Simulation summary

rhombohedral Ca2AsI (R-3m) by HSE06+D3 -> volume 29 Å³/atom [lab value: volume 31.10 Å³/atom (diffraction)]
monoclinic cesium silver magnesium telluride CsAgMgTe2 (P21/c) by r2SCAN+rVV10 -> volume 33 Å³/atom
hexagonal intermetallic ThIr2Zn3 (P6/mmm) by r²SCAN -> volume 17 Å³/atom
cubic lithium palladium arsenide Li2PdAs (Fm-3m) by r²SCAN -> volume 14 Å³/atom